DFT results

| Compound | Symmetry | Case | measured | Theory | Remark | Result |
|---|---|---|---|---|---|---|
| Mg2Cd4S3Se3 | P3m1 | +1% biaxial strain in the (0001) plane | - | PBEsol | without LO-TO splitting | ω$_{max}$(Γ) 354 cm^-1 |
| tetragonal K$_2$HgGeSe$_4$ | I$\bar{4}$2m | - | - | PBEsol | without LO-TO splitting | ω$_{max}$(Γ) 264 cm^-1 |
| Cs3RbBr4 | Cmmm | +1% uniaxial strain along [001] | - | HSE06 | - | calculated lowest direct band-gap energy E$_{dir}$ 5.423 eV |
| trigonal NaSnAs | P3m1 | - | - | PBEsol | - | formation energy -0.3 eV per atom |
| tetragonal LuScZnIn | I4/mmm | +3% biaxial strain in the (110) plane, other dimensions held | - | r²SCAN | without LO-TO splitting | ω$_{max}$(Γ) 189 cm^-1 |
| BaCu2Si2N | I4/mmm | - | - | r²SCAN | - | unit-cell parameter a 4.084 Å; c-axis lattice parameter 11.89 Å; ρ$_{calc}$ 5.600 g/cm3; ⟨d$_{NN}$⟩ 2.142 Å |
| monoclinic Pb$_2$Mn$_2$S$_3$Te | Pm | - | - | HISS | not the ground state | volume 29 Å³ per atom |
| tetragonal CdAs$_2$ | P4$_3$2$_1$2 | - | - | HSE06 | - | volume 28 Å³ per atom |
| Mo2VRh | P4/mmm | - | - | PBEsol | - | electronic density of states near the Fermi level (within about 0.2 eV) 1.048 states/eV per atom; average Fermi velocity 3.041 10⁵ m/s; modulus of rigidity (Hill average) 69.89 GPa; Young's modulus (Voigt–Reuss–Hill average) 192.5 GPa; single-crystal elastic constant C11 334.4 GPa; single-crystal elastic constant C12 225.2 GPa |
| Au7Sn | Fm-3m | - | - | r²SCAN | - | room-temperature resistivity 18 μΩ-cm |
| rhombohedral MnNi$_3$ | R$\bar{3}$m | - | MnNi3 (Pm-3m): volume = 11.60 Å³/atom (diffraction) | r²SCAN | - | volume 11 Å³ per atom |
| cinnabar-type CdTe | - | +1% uniaxial strain along [1-100], other dimensions held | - | Stillinger-Weber (force field) | - | E$_{strain}$ 0.370 meV/atom; tension-positive uniaxial stress 0.364 GPa |
| TaMoIr2 | Pmmm | - | - | RPA@r2SCAN | - | formation energy -0.5 eV per atom |
| HfVSe2Te2 | P-6m2 | on the lattice of HfMoSe2Te2 | - | r2SCAN+rVV10 | - | electronic density of states near the Fermi level (within about 0.2 eV) 0.428 states/eV per atom; spin polarization near the Fermi level 28.06 %; largest local magnetic moment (spin contribution) 1.373 μB |
| rhombohedral AlB$_6$N$_4$P$_3$ | R3m | -1.5% biaxial strain in the (0001) plane | - | MACE-MPA-0 (machine-learned potential) | - | E$_{strain}$ 5.810 meV/atom; average of the two in-plane principal stresses (tension taken as positive) -6.949 GPa |
| half-Heusler HfCoBi | F$\bar{4}$3m | - | - | LDA | - | modulus of rigidity (Hill average) 77.50 GPa; Young's modulus (Voigt–Reuss–Hill average) 198.3 GPa; single-crystal elastic constant C11 285.0 GPa; single-crystal elastic constant C12 82.36 GPa; single-crystal elastic constant C44 64.71 GPa |
| orthorhombic PdSnBi$_2$ | Cmmm | on the lattice of PdSnSb2 | - | HSE06 | - | electronic density of states near the Fermi level (within about 0.2 eV) 0.462 states/eV per atom |
| tetragonal TaCuAg | P4/nmm | - | - | r²SCAN | - | ρ$_0$ × λ (∥ c) 22.76 10⁻¹⁶ Ω m² |
| Zr4TiNb3Ge4 | I-42m | - | - | MACE-MPA-0 (machine-learned potential) | - | K$_0$ 149 GPa |
| rhombohedral Hf$_2$ZnN | R$\bar{3}$m | - | - | mBEEF | - | electronic density of states near the Fermi level (within about 0.2 eV) 0.367 states/eV per atom; average Fermi velocity 4.883 10⁵ m/s |
| tetragonal RuTiAl | I4mm | - | - | PBEsol | - | volume 14 Å³ per atom |
| Ta3W4Ru | Pmm2 | - | - | r²SCAN | - | electronic density of states near the Fermi level (within about 0.2 eV) 0.677 states/eV per atom |
| CsInCl3 | Fm-3m | - | CsInCl3 (charge-ordered distorted double perovskite, I4/m): optical gap = 3.0 eV (300 K, optical absorbance) | AM05 | - | calculated band-gap energy 1.4 eV |
| cubic CoMn | Pm$\bar{3}$m | - | - | MEAM (force field) | - | largest normal-mode wavenumber at the simulation cell's Brillouin-zone center 249.9 cm^-1 |
| orthorhombic MoRuAu | Fmm2 | - | - | MACE-MPA-0 (machine-learned potential) | - | volume 16 Å³ per atom |
| cubic Y$_3$GaN | Pm$\bar{3}$m | - | - | optB86b-vdW | - | electronic density of states near the Fermi level (within about 0.4 eV) 0.377 states/eV per atom |
| cubic NbRhSi | F$\bar{4}$3m | - | - | r²SCAN | - | ρ$_{calc}$ 7.328 g/cm3; ⟨d$_{NN}$⟩ 2.545 Å; unit-cell parameter a 5.876 Å; average Si-site bond length (4 nearest neighbors) 2.545 Å |
| tetragonal BaMg$_4$GeSi$_2$ | P4/mmm | - | - | SG4 | - | volume 22 Å³ per atom |
| cubic RbCdIrH$_6$ | F$\bar{4}$3m | - | - | PET-MAD-S 1.6 (machine-learned potential) | - | formation energy -0.1 eV per atom |
| tetragonal Ca$_2$MgNSb | P4/mmm | - | - | r²SCAN | - | lowest optical phonon frequency at Γ (imaginary shown as negative) 77.67 cm^-1 |
| trigonal Al$_3$Co$_2$ | P$\bar{3}$m1 | - | - | LDA | - | electronic density of states near the Fermi level (within about 0.2 eV) 0.783 states/eV per atom |
| trigonal Ag$_2$Ga$_2$S$_3$Te | P3m1 | on the lattice of In2Ga2S3Te | - | rVV10 | - | lowest optical phonon frequency at Γ (imaginary shown as negative) 10.94 cm^-1 |